At the LDA level, SnBaN3 in Pm-3m, No. 221 shows an average volume per atom of 14.7 Å3/atom.
At the MACE-MPA-0 (machine-learned potential) level, Cd4HfSnO8 in P2/m (remark: without LO-TO splitting) shows a highest optical phonon frequency at Γ of 618 cm⁻¹.
At the AM05 level, indium monoarsenide (under biaxial strain of +1% in the (110) plane) shows an average volume per atom of 29.3 Å3/atom. In the lab, unstrained InAs (F-43m) shows a volume of 27.79 Å³/atom (diffraction).
At the PET-OMAD-S (machine-learned potential) level, InGaAsSb in R3m, No. 160 shows a GH of 22.59 GPa, an isotropic Young's modulus in the Voigt–Reuss–Hill (VRH) scheme of 58.43 GPa, a second-order elastic constant C11 of 75.31 GPa, a second-order elastic constant C12 of 29.48 GPa, a second-order elastic constant C13 of 30.08 GPa and a second-order elastic constant C33 of 97.29 GPa.
At the PBEsol level, Ga2In2SiO8 in C2/m, No. 12 shows an average volume per atom of 12.1 Å3/atom.
According to PBEsol, LiNbO3-type InFeO3 in R3c (+2% biaxial strain in the (11-20) plane) (remark: not the ground state; doubtful) has a strain-induced change in total energy of 5.246 meV atom⁻¹ and an avg. in-plane stress (+ = tension) of 3.843 GPa.
According to LDA, NbTaLi2O6 in Fm-3m, No. 225 (P = 2.5 GPa) has a calculated bandgap of 1.94 eV.
At the PET-MAD-S 1.6 (machine-learned potential) level, calcium digermanide in P63mc, No. 186 (under biaxial strain of +1% in the (0001) plane) shows an average volume per atom of 23.8 Å3/atom.
At the PBE level, Sr2MgOsO6 in Fm-3m (+6.75% shear strain between [110] and [001]) shows a density of states within about 0.2 eV of the Fermi energy of 0.354 states/eV per atom, a spin polarisation of the electronic states near the Fermi level of 74.97 % and a maximum local spin moment of 1.257 μB.
At the SevenNet-l3i5 (machine-learned potential) level, wurtzite CuCl in P63mc shows a minimum optical phonon frequency ω_min at the Γ point (imaginary modes negative) of 31.75 cm⁻¹.
At the PBEsol level, ZrHf3O8 in Pmm2, No. 25 shows an electron effective mass of 0.94 m₀.
According to PET-OMat-S (machine-learned potential), Fe2Pt2SnSb in R3m has a ΔHf of -0.14 eV atom⁻¹.
At the PET-OMAD-S (machine-learned potential) level, AlGa3N3Sb in P3m1, No. 156 shows a second-order elastic constant C11 of 220.9 GPa, a second-order elastic constant C12 of 88.85 GPa, a second-order elastic constant C13 of 38.90 GPa, a second-order elastic constant C33 of 157.9 GPa and a second-order elastic constant C44 of -106.7 GPa.
At the PBE+SOC level, MoPtS2Te2 in P3m1, No. 156 shows a density of states within about 0.2 eV of the Fermi energy of 0.472 states/eV per atom.
At the PBEsol level, PbCdSc4 in P-6m2, No. 187 shows an a of 5.010 Å, a unit-cell edge length c of 6.188 Å, a mass density of 6.165 g/cc, a mean NN distance of 2.953 Å, a d_min(Pb–first shell) of 2.893 Å and a longest Pb–neighbour distance in the first coordination sphere of 3.285 Å.
According to optB88-vdW, Ti2HfSiO8 in P2/m, No. 10 has an electron effective mass of 1.09 m₀.
At the PET-MAD-S 1.6 (machine-learned potential) level, SnSi3 in P3m1, No. 156 shows an average volume per atom of 23.6 Å3/atom.
According to PBEsol+D3(BJ), Zn2CdMgO4 in Amm2, No. 38 (under biaxial strain of -2.4% in the (001) plane) has a directional harmonic mean hole mass ⟨1/mh*⟩⁻¹ of 0.460 m₀.
According to PBE, hexagonal delafossite copper scandium oxide ((0001) plane strained biaxially by -3%, remaining dimensions unchanged) (remark: doubtful) has a directional harmonic mean hole mass ⟨1/mh*⟩⁻¹ of 1.746 m₀.
At the LDA level, Pb2SSe in P4/nmm shows a calculated bandgap of 0.00 eV. In the lab, PbS0.5Se0.5 (alloy, Fm-3m) shows a band gap of 0.33 eV (300 K).
According to r²SCAN, ellisite (Tl3AsS3) in R3m (at 6 GPa) has a volumetric strain of -15.45 %.
At the LDA level, Ga4Te2SeS in Pm, No. 6 shows a calculated bandgap of 0.34 eV.
At the r²SCAN level, Sn2Ni2CuAu3 in Amm2, No. 38 shows a density of states within about 0.2 eV of the Fermi energy of 0.451 states/eV per atom.
According to PBEsol, an isolated sheet of CdAs2SnS6 has a VBM depth below vacuum of 5.71 eV.
According to PET-MAD-S 1.6 (machine-learned potential), Sn2P in I41/amd, No. 141 (under biaxial strain of +0.75% in the (001) plane) has an average volume per atom of 23.7 Å3/atom.
According to PBE+U, NbMn3RbO9 in Pmn21, No. 31 has a calculated band gap on the k-point mesh, which may exceed the true gap (0 if below 0.1 eV) of 0.00 eV.
According to LDA, AlGa2InS6 in R3, No. 146 has a directional harmonic mean hole mass ⟨1/mh*⟩⁻¹ of 0.602 m₀.
At the PBE level, Zn2SSe in P3m1 (+1.5% uniaxial strain along [11-20]) shows a minimum optical phonon frequency ω_min at the Γ point (imaginary modes negative) of 61.15 cm⁻¹.
According to HSE06, Sn4Se3S in Pm-3m (+2.4% biaxial strain in the (111) plane) has a calculated bandgap of 0.00 eV. As measured, unstrained Sn4Se3S (alloy, Pnma) has a band gap of 0.94 eV (300 K).
According to PBE, monoclinic Cr3Se4 has an average Se-site bond length (first coordination sphere) of 2.587 Å.
According to PBEsol, CrZrHfN3 in P3m1, No. 156 has an average volume per atom of 10.5 Å3/atom.
At the PBE level, GeC5Si2 in Cm, No. 8 (uniaxial strain ∥ [100]: +2%, transverse dimensions constant) shows a strain-induced change in total energy of 6.678 meV atom⁻¹ and a uniaxial normal stress (compression negative) of 11.04 GPa.